MnNi6As (space group P4/mmm, #123), double counting: fixed, kelvin: 600 by r2SCAN+DMFT at 600 K with a fixed double counting, paramagnetic → band gap of the paramagnetic state from DMFT 0.0 eV, maximum single-axis long-lived local moment of the paramagnetic phase from DMFT 3.42 Bohr magnetons, maximum root-mean-square z component of the instantaneous local moment in DMFT 3.61 Bohr magnetons
Co8Ni8Si32Cl (space group P4/mmm, #123), ISPIN = 1 by r²SCAN → crystal density 4.98 g/cm3, cohesive energy of the solid 4.87 eV atom⁻¹, Fermi-level density of states 0.204 per eV per atom
Mn3Co3Ga2 (space group Pmmm) by r²SCAN → bulk modulus B 103 GPa
BaNd4Se6 (space group Cmcm, #63) by r2SCAN+rVV10 → formation enthalpy -2.22 eV atom⁻¹
CrB-type LaGa, (010) surface plane by r²SCAN → surface energy 0.55 J m⁻²
YInTe2 (space group R-3m, #166), start: HSE06 by GW (G₀W₀@HSE06) → calculated energy band gap 0.64 eV
GeTe3 (space group P1, #1), (001) surface plane by r2SCAN+rVV10 → surface energy 0.32 J m⁻²
Ga2GeI8 (space group C2/m, #12), (310) surface plane by r2SCAN+rVV10 → surface energy 0.13 J m⁻²
VTc (space group Pm-3m, #221) by r²SCAN → crystal density 9.10 g/cm3, energy above the convex hull of competing phases -96 meV/atom, cohesive energy of the solid 5.92 eV atom⁻¹, Fermi-level density of states 0.32 per eV per atom
Ag2GeS3 (space group Cmc2_1, #36), Ga on the Ge site by the study of a defect (r2SCAN, along one configuration coordinate) → width of the acceptor-related luminescence band at room temperature 0.15 eV
Ba4DyO(BO3)3 (space group Cm, #8) by r2SCAN+rVV10 → formation enthalpy -3.13 eV atom⁻¹
ordered CuGa0.5Al0.5Se2 (space group I-4, #82) by r²SCAN → formation enthalpy -0.67 eV atom⁻¹
TlMnTeO6 (space group P312, #149) by r²SCAN → net magnetization 0.25 μB per atom
HoAu3 (space group Pmmn, #59), (001) surface plane by r²SCAN → surface energy 1.01 J m⁻²
BiMoO4 (space group P-1, #2) by r²SCAN → crystal density 6.94 g/cm3, energy above the convex hull of competing phases 67 meV/atom, cohesive energy of the solid 4.98 eV atom⁻¹
NbSe2 (space group P-6m2, #187) by r2SCAN+D4 → formation enthalpy -1.01 eV atom⁻¹
ScTiNi2Sn2 (space group R3m), (10-14) surface, no spin by r²SCAN → surface energy 1.63 J m⁻²
Mn6Co5Ga (space group P3m1, #156) by r²SCAN → shear elastic modulus 98 GPa, elastic modulus 241 GPa
LuCu2Si2 (space group I4/mmm, #139), (001) surface plane, slab: large by r²SCAN → adsorption energy E_ads of H at the r2SCAN level -0.419 eV
Ba2LaNbO6 (space group C2/m, #12) by r²SCAN → crystal density 6.18 g/cm3, cohesive energy of the solid 6.44 eV atom⁻¹
NaTlBaO3 (space group C2/c, #15), (110) surface plane by r²SCAN → surface energy 0.60 J m⁻²
ordered Sn0.5Ge0.5O2 (space group Cmmm, #65), interstitial H atom by derived from HSE06, and from a hydrogen-like model (on r2SCAN's band mass), and from the study of a defect (r2SCAN, against HSE06's band edges) → H⁺ formation energy at the hydrogen donor level 1.13 eV
ZnSb2O4 (space group P42/mbc) by r²SCAN → cell volume per atom 15.6 Å3/atom; vs experiment: volume = 15.28 Å³/atom (diffraction)
CoAs2O6 (space group P-31m) by HSE → net magnetization 0.00 μB per atom
Cu8AlSi2 (space group P-3m1, #164), (01-13) surface plane by r²SCAN → surface energy 1.29 J m⁻²
Ca5Si2N6 (space group C2/c, #15) by HSE → cell volume per atom 14.2 Å3/atom; vs experiment: Ca5Si2N6 (C2/m): volume = 14.34 Å³/atom (293 K, diffraction)
Cu8MnAl7O16 (space group C2/m, #12) by r2SCAN, from the elastic constants → polycrystalline P-wave velocity V_P 7.48 km/s, v_t (polycrystal) 3.92 km/s, Debye temperature θ_D calculated from elastic constants 585 K
MgCdGe2P4 (space group I-4), Cr on Ge's site by the study of a defect (r2SCAN, against HSE06's band edges) → energy of formation of the defect with the Fermi energy at the gap centre, in the growth limit that favours it 1.46 eV, defect formation energy E_f (most stable site, E_F at mid-gap, growth conditions favoring the defect) 1.46 eV
ZnPSeS2 (space group C2/m) by G0W0 with spin-orbit coupling → calculated energy band gap 3.07 eV
Nb5Sb4 (space group I4/m) by r²SCAN → bulk modulus B 100 GPa
Tl24Mg3BeCl32 (space group Pm-3m, #221) by HSEsol → calculated E_g^SOC 3.04 eV, crystal density 5.20 g/cm3, energy above the convex hull of competing phases 42 meV/atom
CuV2O6 (space group P-1), (101) surface by r²SCAN → r2SCAN molecular adsorption energy of CH4 -0.13 eV